Simulation summary

We ran OFR2 on 1T-VSe2 (P-3m1) and found that its mean atomic volume is 20 Å³ per atom.
We ran r2SCAN+rVV10 on marcasite-type ruthenium diphosphide and found that its mean atomic volume is 14 Å³ per atom. Experimentally, it has a volume of 14.42 Å³/atom (diffraction).
We ran r2SCAN meta-GGA on chalcocyanite (cupric sulfate) and found that its mean atomic volume is 11 Å³ per atom. Measurements on CuSO4 (Pnma) find a volume of 11.30 Å³/atom (diffraction).
When orthorhombic Cs3Cu2I5 (Pnma) is calculated with vdW-DF-cx, the mean atomic volume is 41 Å³ per atom. Experimentally, it has a volume of 42.61 Å³/atom (diffraction).
When Ti2GaN MAX phase is calculated with rev-vdW-DF2, the mean atomic volume is 13 Å³ per atom.
When orthorhombic Na3VB6O13 (P2_12_12_1) is calculated with optB86b-vdW, the mean atomic volume is 11 Å³ per atom. When Na3VB6O13 (P212121) is measured, the volume is 10.77 Å³/atom (273 K, diffraction).
We ran B3LYP on 2MC-Sb5O7I and found that its mean atomic volume is 23 Å³ per atom. Experiment gives it a volume of 19.20 Å³/atom (diffraction).
We ran r2SCAN+rVV10 on Li2TiGeO5 (P4/nmm) and found that its mean atomic volume is 11 Å³ per atom.
We ran BLYP on pyrite-type osmium(IV) sulfide and found that its mean atomic volume is 16 Å³ per atom. When it is measured, the volume is 14.79 Å³/atom (diffraction).
When orthorhombic calcium tantalum oxynitride (Pmc2_1) is calculated with PBE0, the mean atomic volume is 12 Å³ per atom.
When cubic Laves phase LaRu2 is calculated with revPBE+D3, the mean atomic volume is 18 Å³ per atom. In experiments on it, the volume is 19.05 Å³/atom (diffraction).
When PrAlO3 (R-3c) is calculated with DFT (PBE), the mean atomic volume is 11 Å³ per atom. Experiment gives it a volume of 10.78 Å³/atom (diffraction).
We ran revPBE+D3 on cubic YbIn3 (Pm-3m) and found that its mean atomic volume is 24 Å³ per atom. In experiments on it, the volume is 24.51 Å³/atom (diffraction).
We ran vdW-DF-cx on tetragonal ScAg2 (I4/mmm) and found that its mean atomic volume is 18 Å³ per atom.
We ran r2SCAN meta-GGA on CsCl-type TiCo and found that its mean atomic volume is 13 Å³ per atom.
When monoclinic Pt5Se4 (P2_1/c) is calculated with SCAN, the mean atomic volume is 18 Å³ per atom. In experiments on it, the volume is 18.35 Å³/atom (diffraction).